First-principles data

Crystal & Symmetry & System & measured & Theory & Remark & Largest atomic spin magnetic moment [Bohr magnetons] \\
\hline
(100) tetragonal Cs$_2$CuMnCl$_6$ surface & I4/mmm & 3.6 Å thin film & - & DFT-HSE06 & - & 3.847 \\
tetragonal Sr$_2$Cu$_2$CoO$_2$Se$_2$ & I4/mmm & - & - & HSEsol & - & 2.691 \\
(010) orthorhombic MnSbS$_2$Cl surface & Pnma & 7.5 Å thin film & - & sX-LDA & not the ground state & 4.693 \\
monoclinic MgMnF$_4$ & P2$_1$/c & - & - & DFT-r2SCAN & - & 4.399 \\
orthorhombic BaCdS$_2$ & Pnma & v$_\text{Ba}^{0}$ defect, cell size N$_{atoms}$ = 32 & - & DFT-r2SCAN & - & 0.306 \\
tetragonal Ba$_3$SiO$_5$ (tribarium silicate) & I4/mcm & Ru$_\text{Si}$ defect, site fraction 1/4 & - & DFT-HSE06 & doubtful: differences from other cells or methods may come from unequal k-meshes, smearings or other settings & 1.043 \\
Sr2SnRuO6 & C2/m & - & - & DFT-HSE06 & - & 1.582 \\
Cu3V2O8 & P21/c & Fe substituting for Cu (site 2 of 2), 1 in 6 & - & DFT-HSE06 & not the ground state; doubtful & 3.728 \\
trigonal FeAlF$_6$ & P$\bar{3}$1c & - & - & DFT (LDA) & - & 4.304 \\
tetragonal RbMoPO5Cl & P4/nmm, no. 129 & - & ordered moment 0.53 μB (for Mo, 1.5 K, neutron powder diffraction) & DFT-HSE06 & - & 0.908 \\
trigonal Rb$_2$PuCl$_6$ & P$\bar{3}$m1 & - & - & PBEsol+U & - & 4.005 \\
trigonal BaMnPtO$_6$ & P312 & - & - & DFT-r2SCAN & - & 2.391 \\
trigonal Cs$_2$NaMnH$_6$ & P$\bar{3}$m1 & - & - & MGGAC & - & 2.048 \\
(11$\bar{2}$0) trigonal BaOsCoO$_6$ surface & P312 & 7.6 Å thin film & - & DFT-r2SCAN & - & 2.642 \\
monoclinic Mg$_3$Nb$_2$O$_8$ & C2/m & Cl$_\text{O}$ defect (next to 1 Nb), site fraction 1/16 & - & DFT-PBEsol & doubtful: differences from other cells or methods may come from unequal k-meshes, smearings or other settings & 0.227 \\
orthorhombic LaCoO$_3$ (lanthanum cobaltite) & Pnma & (001)-oriented surface, 10.8 Å thin film & - & HISS & - & 1.898 \\
Cr2Se2ClI & Pmm2 & sheet, 1 layer & - & rVV10 & - & 2.905 \\
cubic MnTiF$_6$ (manganese hexafluorotitanate) & Fm$\bar{3}$m & - & - & BEEF-vdW & - & 4.586 \\
tetragonal Ba$_2$V$_2$O$_5$ & P4/mmm & Ti$_\text{V}$ defect, site fraction 1/8 & - & DFT-HSE06 & - & 1.963 \\
(001) tetragonal Rb$_3$Mn$_2$Br$_7$ surface & I4/mmm & 13.6 Å thin film & - & DFT-HSE06 & not the ground state & 4.659 \\
cubic Rb$_2$VBr$_6$ & Fm$\bar{3}$m & - & - & DFT-HSE06 & - & 1.094 \\
Mg4MnSTe4 & I-4 & (100) surface, 4.9 Å film & - & HISS & - & 4.629 \\
(11$\bar{2}$0) trigonal KGeVCl$_6$ surface & P312 & 9.8 Å thin film & - & DFT-r2SCAN & doubtful: the result may have an error that comes from the set-up or the analysis & 1.819 \\
MgCu2V2O8 & C2/m & - & - & HSE03 & not the ground state & 0.724 \\